First-principles data

## Na3NiF6 (space group P21/c)
r2SCAN+U results
theoretical density: 3.38 g/cc
ΔE vs. competing phases: -17 meV atom⁻¹

## calcite-type AlBO3
DD-r2SCANH results
difference between the lowest direct and fundamental band gaps (E_dir − Eg) in DD-r2SCANH: 0.11 eV

## chalcopyrite InCuS2
r2SCAN+rVV10 results
formation enthalpy: -0.63 eV atom⁻¹
lab value: formation enthalpy -0.574 eV per atom (give or take 0.034, from 902 to 1,110 K, by Knudsen-cell mass spectrometry)

## ZnBaF4 (space group Cmc21)
r2SCAN+rVV10 results
modulus of rigidity (G): 29 GPa
modulus of elasticity: 75 GPa

## BiNa2K (space group Fm-3m)
r2SCAN+rVV10 results
atomic volume: 29.8 Å^3/atom

## ZnSrSi2O6 (space group P1)
DFT (PBE) results
net spin moment: 0.00 μB per atom

## Ba2LiNaF6 (space group Fm-3m)
DFT (r2SCAN) results
formation enthalpy: -3.70 eV atom⁻¹

## Mn5CuNa4O10 (space group C2/m)
DFT (r2SCAN) results
calculated minimum direct band gap: 1.22 eV

## GaLaSrO4 (space group I4mm)
DFT (r2SCAN) results
atomic volume: 13.3 Å^3/atom

## LuPb2SbO6 (space group C2)
r2SCAN+rVV10 results
atomic volume: 14.0 Å^3/atom

## Bi2Sb2Te3Se3 (space group R3m)
r2SCAN+rVV10 results
calculated Eg: 0.39 eV

## V2O5 (space group Cc)
DFT (r2SCAN) results
ΔE vs. competing phases: -50 meV atom⁻¹

## Ni7Hf2 (space group C2/m)
DFT (PBE) results
net spin moment: 0.00 μB per atom

## OsW2Nb (space group P42/mmc)
DFT (r2SCAN) results
theoretical density: 16.91 g/cc
ΔE vs. competing phases: 42 meV atom⁻¹
cohesive energy (E_coh): 7.71 eV atom⁻¹
total density of states (TDOS) at EF: 0.84 per eV per atom

## I6BrCl (space group P1)
HSE06+D3 results
calculated Eg: 1.78 eV

## Lu4Bi2O9 (space group C2/m)
DFT (r2SCAN) results
net spin moment: 0.00 μB per atom

## Sr2TaMoO6 (space group I4/m)
DFT (r2SCAN) results
theoretical density: 6.99 g/cc
cohesive energy (E_coh): 6.40 eV atom⁻¹

## Ga3O3(PO4) (space group R3m)
DFT (r2SCAN) results
atomic volume: 11.1 Å^3/atom
lab value: volume 10.98 Å³/atom (293 K, diffraction)

## OsMgLi3O5 (space group C2/c)
DFT (r2SCAN) results
atomic volume: 9.0 Å^3/atom

## Ta2SrO6 (space group Pbcn)
hybrid DFT (HSE06) results
calculated minimum direct band gap: 6.08 eV
bandgap calculated with spin–orbit coupling (SOC): 6.03 eV
theoretical density: 7.45 g/cc
ΔE vs. competing phases: 39 meV atom⁻¹
lab value: Ta2SrO6 (Pnma): band gap 4.4 eV (powder, diffuse-reflection absorption spectroscopy); Ta2SrO6 (orthorhombic, Pnma): band gap 4.4 eV

## TlBiTe2 (space group P-3m1)
hybrid DFT (HSE06) results
calculated minimum direct band gap: 0.60 eV

## Ir15Mo4U (space group R-3m)
DFT (r2SCAN) results
net spin moment: 0.00 μB per atom

## Cr2Co3Li3O8 (space group F222)
r2SCAN+U results
calculated minimum direct band gap: 1.00 eV

## CoNi2F6 (space group P42/mnm)
hybrid DFT (HSE06) results
calculated Eg: 5.13 eV

## EuGa2O4 (space group C2221)
r2SCAN+rVV10 results
formation enthalpy: -2.40 eV atom⁻¹

## Sn2Pd2VSc (space group I-42d)
hybrid DFT (HSE06) results
calculated Eg: 0.88 eV

## HgBr (space group I4/mmm)
r2SCAN+rVV10 results
static relative permittivity: 14.0

## NbVBr6 (space group C2)
r2SCAN+U+rVV10 results
remark: the magnetic order is undecided
net spin moment: 0.00 μB per atom

## Ga2IrY (space group Cmcm)
DFT (PBE) results
formation enthalpy: -0.75 eV atom⁻¹

## LiAs4O6Cl (space group R-3m)
DFT (r2SCAN) results
high-frequency dielectric constant ε∞ (r2SCAN): 3.83

## LuBaCsTe3 (space group Cmcm)
DFT (PBE) results
formation enthalpy: -1.38 eV atom⁻¹

## AgCs2SbCl6 (space group P4mm)
hybrid DFT (HSE06) results
calculated Eg: 1.24 eV